Relaxed structures from a DFT study of interstitial Pd in Si3N4 (P31c)

They can include metastable forms and reference structures, such as a clean host or a free molecule. Learned potentials proposed many of the starting structures, and made any amorphous part.

A periodic cell (N48PdSi36, charge +1, atomic moments summing to 0.9 μB), relaxed in r2SCAN:
85
Lattice="3.8763 -6.7139 5.6197 -7.7525 0 5.6197 -3.8763 -6.7139 -5.6197" pbc="T T T"
N -3.887 -6.711 -3.983
N -2.665 -8.855 -2.606
N -6.328 -6.701 -2.596
N -2.63 -4.606 -2.599
N -1.712 -11.12 -1.277
N -5.038 -9.338 -1.291
N -8.78 -6.404 -1.289
N -1.023 -6.393 -1.278
N -5.561 -4.403 -1.28
N -1.164 -2.616 -1.281
Si -3.573 -8.416 -1.176
N -3.877 -6.718 -1.172
Si -5.507 -6.136 -1.177
Si -2.569 -5.588 -1.17
Si -1.391 -10.012 0.015
Si -6.177 -9.611 -0.017
Si -7.975 -7.258 -0.014
Si -0.224 -7.224 0.014
Si -5.226 -3.275 -0.005
Si -2.308 -2.891 -0.005
N -2.636 -8.828 0.208
N -6.333 -6.733 0.21
N -2.67 -4.579 0.212
N -1.15 -10.795 1.538
N -5.551 -9.029 1.521
N -8.793 -7.007 1.523
N -1.024 -7.039 1.537
N -5.038 -4.095 1.527
N -1.689 -2.317 1.525
Si 0.314 -11.729 1.64
Si -10.333 -7.832 1.62
Si -2.564 -7.841 1.639
Si -5.495 -7.282 1.62
N -3.871 -6.711 1.637
Si -3.566 -5.008 1.635
Si -1.638 -0.586 1.636
N -3.86 -11.204 2.483
N -7.753 -4.456 2.483
N -0.022 -4.489 2.482
Si -4.09 -12.889 2.799
Si -2.299 -10.537 2.816
Si -5.193 -10.167 2.797
Si -0.226 -6.173 2.815
Si -7.983 -6.129 2.798
Si 1.541 -3.85 2.798
Si -6.178 -3.813 2.798
Si -9.111 -3.438 2.816
Si -1.366 -3.446 2.798
N -6.512 -11.304 3.014
N -2.674 -8.852 3.022
N -6.34 -6.699 3.014
N 1.421 -6.691 3.021
N -2.64 -4.603 3.023
N -6.542 -2.13 3.024
Pd -7.751 -8.98 3.133
N -5.024 -9.352 4.343
N -1.033 -6.412 4.341
N -5.571 -4.402 4.33
Si -6.437 -12.314 4.444
N -3.881 -6.718 4.448
Si -5.504 -6.132 4.444
Si 2.24 -6.147 4.45
Si -2.562 -5.597 4.442
Si -7.444 -1.703 4.443
Si -3.555 -8.415 4.45
N -7.755 -8.954 5.287
N -0.002 -8.954 5.303
N -3.879 -2.239 5.323
Si -6.145 -9.627 5.634
Si -0.224 -7.268 5.616
Si -5.238 -3.278 5.604
N -6.548 -11.297 5.828
N -2.63 -8.831 5.832
N -6.329 -6.737 5.828
N 1.419 -6.738 5.833
N -2.667 -4.582 5.828
N -6.512 -2.118 5.829
N -1.031 -7.019 7.146
N -5.045 -4.111 7.141
N -5.585 -9.028 7.157
Si -3.562 -5.035 7.237
Si -2.555 -7.841 7.255
Si -5.511 -7.293 7.259
N -3.879 -6.726 7.257
N -3.879 -6.714 10.067
